1. HoGdPt2Ge4 (C2/m): PBE+U (remark: 4f levels left out) calculated E$_{g}$ sampled on the k-grid (possibly larger than the full-zone gap, set to 0 when less than 0.1 eV) 0.00 eV
2. W$_{2}$MoO$_{9}$ (No. 65): PET-OMat-S (machine-learned potential) polycrystalline shear modulus in the Voigt-Reuss-Hill approximation 107.3 GPa, Hill-averaged Young's modulus 264.3 GPa
3. LaScNb$_{2}$O$_{8}$ (No. 82), uniaxial ε_[001] = +3%, ε$_{⊥}$ = 0: mBJ (remark: doubtful) m$_{h}$* (harmonic average over directions) 1.998 m_0
4. Zr$_{3}$GeO$_{8}$ (No. 121), biaxially strained by +1.6% in the (001) plane: rigid-ion Morse (force field) volume per atom 11 A^3/atom [experiment: unstrained Zr3GeO8 (I-42m): volume 10.91 Å³/atom (diffraction)]
5. ScNbCo$_{2}$Sb$_{2}$ (No. 160): LDA unit-cell parameter a 4.170 Å, unit-cell parameter c 20.39 Å, mass density 8.099 g/cm^3, ⟨d$_{NN}$⟩ 2.500 Å
6. beta-Ga$_{2}$O$_{3}$ (No. 12), uniaxial [010] strain of +1%: GFN1-xTB (tight binding) volume per atom 11 A^3/atom [experiment: unstrained Ga2O3 (C2/m): volume 10.44 Å³/atom (273 K, diffraction)]
7. InBGaAl$_{2}$As$_{5}$ (No. 160): PBEsol lowest optical-branch frequency at the BZ center (negative for an imaginary mode) 37.14 cm^-1
8. SnGe (P63mc): PBE elastic stiffness constant C$_{44}$ 24.51 GPa, Poisson's ratio ν$_{H}$ in the Hill approximation 0.237, hardness (Vickers, empirical estimate) 4.493 GPa, polycrystalline longitudinal elastic wave velocity v$_{l}$ 4.027 km s⁻¹, v$_{t}$ (polycrystal) 2.363 km s⁻¹, θ$_{D}$ from elastic constants 251.5 K
9. WMoSe$_{2}$Te$_{2}$ (No. 156), biaxially strained by -1.5% in the (0001) plane, cell otherwise fixed: optB88-vdW (remark: doubtful: the k-points may have missed a band edge, or a crossing of bands) calculated E$_{gap}$ 0.8 eV
10. PtNi3 (P2/m): PBE mass density 12.37 g/cm^3, ⟨d$_{NN}$⟩ 2.499 Å, unit-cell parameter a 2.591 Å, unit-cell parameter b 4.328 Å, unit-cell parameter c 4.445 Å, lattice angle β of the conventional cell 91.93 degrees
11. IrPd3Si4 (Pm), +3% uniaxial strain along [001], other dimensions held: PBE calculated E$_{gap}$ 0.0 eV
12. SiO$_{2}$ (No. 141): PBE calculated lowest direct band-gap energy E$_{dir}$ 6.420 eV [experiment: SiO2 (P42/mnm): optical gap 8.75 eV (single crystal, 290 K, optical absorption threshold)]
13. HfTaTi$_{2}$Si$_{4}$ (No. 25): vdW-DF-cx (remark: doubtful) volume per atom 16 A^3/atom
14. MnFeNi$_{6}$ (No. 123), biaxially strained by +0.5% in the (100) plane: PBE magnetization M 1.3 μB/atom
15. Ga$_{2}$Al$_{2}$NP$_{3}$ (No. 8): PBEsol+D3 m$_{h}$* (harmonic average over directions) 0.308 m_0
16. monoclinic Nb$_{6}$C$_{5}$: LAK mean density of states in a window of roughly ±0.4 eV centred on E$_{F}$ 0.352 states/eV per atom
17. CaAl$_{2}$ZrO$_{6}$ (No. 44): PBEsol volume per atom 10 A^3/atom
18. MnCoPd$_{3}$Pt$_{3}$ (No. 25): PBE volume per atom 15 A^3/atom
19. Li$_{2}$CaGeO$_{4}$ (No. 121), biaxially strained by -1.5% in the (001) plane, cell otherwise fixed: PBEsol calculated E$_{gap}$ 4.4 eV
20. ZrS$_{3}$ (No. 11): r²SCAN+D3(BJ) calculated E$_{gap}$ 1.5 eV [experiment: optical gap 2.2 eV (ZrSe3 type, optical absorption)]
21. GeTaCSn (No. 156), 2 GPa: PBEsol volume per atom 19 A^3/atom
22. Ag$_{3}$PS$_{3}$ (No. 161): AM05 electron effective mass 0.45 m_0
23. Sc$_{2}$Ru$_{3}$Cu$_{3}$C$_{2}$ (No. 115): r2SCAN mean density of states in a window of roughly ±0.2 eV centred on E$_{F}$ 0.311 states/eV per atom
24. Rh (No. 225): PBEsol elastic stiffness constant C$_{44}$ 216.6 GPa, Poisson's ratio ν$_{H}$ in the Hill approximation 0.250, polycrystalline longitudinal elastic wave velocity v$_{l}$ 6.499 km s⁻¹, v$_{t}$ (polycrystal) 3.751 km s⁻¹, θ$_{D}$ from elastic constants 520.8 K [experiment: C44 184.1 GPa (single crystal, 300 K), Poisson's ratio 0.27, longitudinal speed of sound 6190 m/s (fcc, 293 K), transverse speed of sound 3470 m/s, Debye temperature 480 K (0 K)]
25. Sr$_{2}$ZrTiO$_{6}$ (No. 38), initial space group Amm2: rigid-ion Morse (force field) (remark: doubtful; without LO-TO splitting) highest optical phonon frequency at Γ 963 cm^-1
26. bulk Janus 3R-MoSSe, biaxially strained by -3% in the (0001) plane: r²SCAN+D3(BJ) volume per atom 18 A^3/atom
27. HfWO$_{5}$ (No. 25): PBEsol volume per atom 14 A^3/atom
28. Na$_{4}$AuFeO$_{5}$ (No. 63): PBE+U unit-cell parameter a 9.694 Å, unit-cell parameter b 5.897 Å, unit-cell parameter c 10.56 Å
29. Hg5S2Se2Te (Imm2): PBEsol volume per atom 29 A^3/atom
30. cubic WO$_{3}$, uniaxial [111] strain of -2.4%: GW (G0W0@PBEsol) calculated lowest direct band-gap energy E$_{dir}$ 2.196 eV [experiment: unstrained WO3 (P21/c): smallest direct gap 3.5 eV (direct optical gap, photoelectrochemical)]
31. GeSb (No. 225): PBE DOS at E$_{F}$ 0.530 states/eV per atom, Fermi-surface average of v$_{F}$ 13.99 10⁵ m/s
32. Ta$_{2}$WPtSi$_{4}$ (No. 6), uniaxial [010] strain of -1.5%: PBE calculated E$_{gap}$ 0.0 eV